Simulation summary

Ni20Zn3B6 (nickel zinc boride) (Fm-3m), (100) surface plane, treated as non-magnetic by r2SCAN meta-GGA -> WF 4.67 eV
Ni31FeO32 (nickel iron oxide) (Pm-3m) by r2SCAN+U -> total magnetic moment per atom 0.03 Bohr magnetons per atom
Ba2ThTiO6 (barium thorium titanium oxide) (R-3) by the study of doping limits (r2SCAN, against HSE06's band edges) -> p-type doping limit relative to the valence band maximum 1.11 eV, n-type doping limit below the conduction band minimum -0.04 eV
CsK2Sb (cesium potassium antimonide) (Fm-3m) by G0W0@r2SCAN -> G0W0 onset of fast impact ionisation for electrons 4.8 eV, G0W0 onset of fast hole-initiated impact ionisation 7.2 eV, hot-electron lifetime 15 eV above the conduction band edge (G0W0) 0.49 fs, calculated G0W0 quasiparticle gap used in the ionisation rate calculation 2.55 eV [observed: band gap = 1.0 eV (cubic, p-type photocathode)]
TiNF (Pmmn) by r2SCAN meta-GGA -> ε_∞ (r2SCAN) 7.34
ReCoB4 (rhenium cobalt boride) (Pmma) by DFT (PBEsol) -> mass density 9.59 g cm⁻³, density of states at the Fermi level 0.28 per eV per atom
Sc-Ni-Ga compound ScNiGa2 (Cmcm), (010) surface plane, treated as non-magnetic by r2SCAN meta-GGA -> surface energy σ 1.46 J m-2
NaBaAl3N4 (sodium barium aluminum nitride) (P-1) by HSE06 hybrid DFT -> calculated band gap E_g 3.87 eV
Bi2HgO4 (bismuth mercury oxide) (P2_1/c) by r2SCAN+rVV10 -> total magnetic moment per atom 0.00 Bohr magnetons per atom
W2RbO4F5 (C2/m) by HSE06+D3 -> calculated band gap E_g 4.42 eV
Lu-Co-Ni compound Lu15Co16Ni17 (F-43m) by r2SCAN meta-GGA -> mean atomic volume 14.3 Å3/atom
Cu3HfS4 (copper hafnium sulfide) (Amm2) by r2SCAN meta-GGA -> formation enthalpy -0.80 eV/atom
Cu2ReCl6 (copper rhenium chloride) (P-3) by r2SCAN meta-GGA -> formation enthalpy -0.75 eV/atom
Pr3ErO6 (R-3) by r2SCAN meta-GGA -> formation enthalpy -3.68 eV/atom
K2HfTe3 (C2/m) by r2SCAN+rVV10 -> mass density 5.15 g cm⁻³, decomposition energy ΔE_d (compound minus competing phases) -31 meV per atom, cohesive energy (E_coh) 3.85 eV/atom
Mg8Hg3MoSbTe11 (P1) by r2SCAN+rVV10 (remark: the magnetic order is undecided) -> largest site-resolved magnetic moment 2.13 μB, μ_0M 0.04 T, E(lowest non-FM order) − E(FM) 0.0 meV per magnetic atom
Na2S2O7 (P-1) by r2SCAN meta-GGA -> electron self-trapping energy 3.27 eV, self-trapped electron level depth 6.18 eV
MnAl2O5 (manganese aluminum oxide) (Cc) by r2SCAN meta-GGA -> calculated band gap E_g 1.90 eV
MgRe2Al (P4mm) by r2SCAN meta-GGA -> shear modulus 117 GPa, Young's modulus (Y) 281 GPa
Rb2Sr2GeNb2O10 (P4/mmm) by r2SCAN meta-GGA -> total magnetic moment per atom 0.00 Bohr magnetons per atom
BaCuScS3 (barium copper scandium sulfide) (Cmcm) by HSE06 hybrid DFT -> calculated band gap E_g 1.77 eV [observed: optical gap = 2.06 eV (at an unstated temperature, by diffuse reflectance, on a powder)]
Li-Ir-Al compound Li9Ir8Al19 (P-31m) by r2SCAN meta-GGA -> mean atomic volume 13.7 Å3/atom
Sr4Zn3Al3Si17 (strontium zinc aluminum silicide) (R3c) by r2SCAN meta-GGA -> mean E_vac for a set of vacancies 1.80 eV
Ga11In12Si2P23 (P3m1) by HSE06 hybrid DFT -> total magnetic moment per atom 0.00 Bohr magnetons per atom